Calculations on the (11-20) surface of Cd2Hg2SeTe3 in P3m1 (9.1 Å film) with GGA-PBEsol yield an E_vac − E_CBM of 4.26 eV. With GGA-PBEsol, we obtain for a neutral Zr-on-Hf antisite defect (ZrHf) (site 2 of 2) in ordered Hf0.75Zr0.25O2 in P-4m2, No. 115 (48-atom cell, from the pure elements) (remark: doubtful) a formation energy of 0.31 eV. Calculations on a two-dimensional structure of WSeTe in P-3m1, No. 164 (1 layer) with rSCAN (remark: doubtful) yield an E_vac − E_CBM of 4.09 eV. With GGA-PBE, we obtain for the (111) facet of NiSi2 in Fm-3m, No. 225 (15.7 Å film) a WF of 4.60 eV. As measured, NiSi2 (Fm-3m) has a work function of 5.03 eV. Calculations on a neutral vacant In site (VIn) (site 2 of 3) in ordered In0.75Ga0.25P in R3m, No. 160 (32-atom cell) with DFT-LDA yield a calculated widest DOS gap near the Fermi level EF of 0.263 eV and a calculated electronic gap between occupied and empty levels of 0.000 eV. Measurements on In0.75Ga0.25P (P63mc) find a band gap of 1.6 eV (nanostructure, 10 K, photoluminescence assigned to band-to-band emission). Calculations on a neutral O vacancy (next to 2 Si) in HfSiO4 in Cmmm (24-atom cell, from the pure elements) with SevenNet-l3i5+D3(BJ) (machine-learned potential) yield a formation energy of 5.40 eV. With SevenNet-0 (machine-learned potential), we obtain for P replacing O (PO) in rock-salt MgO (1 in 16) a substitutional energy of 8.20 eV. Calculations on the (110) surface of Mg3ZnO4 in P4/mmm (6.3 Å film) with GGA-PBE yield a VBM depth below vacuum of 4.82 eV. Calculations on the (10-10) facet of trigonal ZrLi2F6 (12.9 Å film) with DFT-LDA yield a VBM depth below vacuum of 8.89 eV. With PBE+U, we obtain for MnZnF4 in Cmmm a largest atomic spin magnetic moment of 4.727 μ_B. With SevenNet-l3i5 (machine-learned potential), we obtain for NiTaSi in F-43m, No. 216 a mean atomic volume of 14.9 Å3/atom. Calculations on the (010) facet of Al2Ni in P21/m, No. 11 (7.0 Å film) with GGA-PBE yield a mean nearest-neighbor separation of 2.388 Å, a vertical distance between the film's topmost and bottommost nuclei of 5.755 Å and a smallest interatomic separation of 2.334 Å.